DFT results

| crystal | space group | system | experiment | functional | remark | result |
|---|---|---|---|---|---|---|
| IrAsTe | Pmn21 | -1% biaxial strain in the (100) plane | - | PBEsol | - | atomic volume 20.1 Å^3/atom |
| HfTe2 | P63mc | - | - | rVV10 | without LO-TO splitting | highest optical phonon frequency at Γ 175 cm-1 |
| AgCu2AsSe4 | Pmn21 | - | - | MACE-MPA-0 (machine-learned potential) | - | frequency of the lowest Γ-point optical mode (negative values denote imaginary frequencies) 32.62 cm-1 |
| RbAgInF6 | C2 | - | - | PBEsol | - | bulk modulus K 25 GPa |
| WMoNaK₃O₈ | #156 | uniaxial [112̄0] strain of -0.5% | - | HSE06+BSE | - | binding energy of the first direct exciton 3.214 eV; lowest bright exciton energy 4.160 eV; n(589 nm) with excitonic effects 1.732 |
| GaAgZr₂ | #123 | - | - | SOGGA | - | computed energy gap 0.00 eV |
| AlInSTe | #6 | +1% biaxial strain in (001), no Poisson relaxation | - | PBEsol | without LO-TO splitting | highest optical phonon frequency at Γ 413 cm-1 |
| hexagonal diamond Sn | - | - | Sn (I41/amd): volume = 27.05 Å³/atom (diffraction) | PET-MAD-S 1.6 (machine-learned potential) | - | atomic volume 35.5 Å^3/atom |
| Sb₂B₃P₄As | #160 | constrained to the Al₂B₃P₄As lattice | - | r²SCAN | - | frequency of the lowest Γ-point optical mode (negative values denote imaginary frequencies) -74.78 cm-1 |
| SnCuBa | #129 | constrained to the CaCuSn lattice | - | HSE06 | doubtful | density of states within about 0.2 eV of the Fermi energy 0.481 states/eV per atom |
| RbCs₂PF₆ | #225 | - | - | PET-MAD-S 1.6 (machine-learned potential) | - | speed of sound (longitudinal, polycrystalline) 3.632 km/s; speed of sound (shear waves, polycrystal) 1.881 km/s; Debye temperature from elastic constants 230.6 K |
| GaNbSc₂C | #123 | - | - | HSE06 | - | computed energy gap 0.00 eV |
| gamma-InSe | #160 | uniaxially strained by -3% along [11̄00], zero transverse strain | unstrained InSe (rhombohedral, R3m): smallest direct gap = 1.35 eV | DD-RSH-CAM | - | computed minimum direct band gap 1.724 eV |
| InGaN2 | R-3m | +1.6% biaxial strain in the (10-10) plane | - | PET-OMAD-S (machine-learned potential) | - | strain-induced change in total energy 5.705 meV/atom; mean in-plane normal stress in the tension-positive convention 5.163 GPa |
| 2H-AlCuO₂ | #194 | (101̄0)-plane biaxial strain: +1.6% | - | MGGAC | - | computed energy gap 2.09 eV |
| B₂NP | #31 | - | - | r²SCAN | - | hole conductivity effective mass (directional harmonic mean) 0.353 m₀ |